Simulation summary

formula, symmetry, system, theory, atomic volume [Å^3/atom], lab value
C6H10O3, P32, at 6 GPa, SCAN+rVV10, 6.6, "C6H10O3 (P32) at ambient pressure: volume = 8.81 Å³/atom (180 K, diffraction)"